Simulation summary

* W2SeTe3, sheet, uniaxially strained in-plane by +3%, normal to a shortest lattice vector: PET-OMat-S (machine-learned potential) lowest optical phonon at the zone centre (negative if imaginary) 69.53 cm⁻¹
* NaBiTi2O6 (bismuth sodium titanate) in R3, under uniaxial strain of -0.8% in the [0001] direction: WC calculated smallest direct gap 2.805 eV; vs observed: unstrained Bi0.5Na0.5TiO3 (rhombohedral perovskite, R3c): band gap = 3.3 eV
* Y2TiAlO6 in P4/mmm: HSEsol largest spin moment on one atom 0.637 μB
* PbZrO3 (PZO) in Amm2: HSE06@PBE calculated band gap 3.68 eV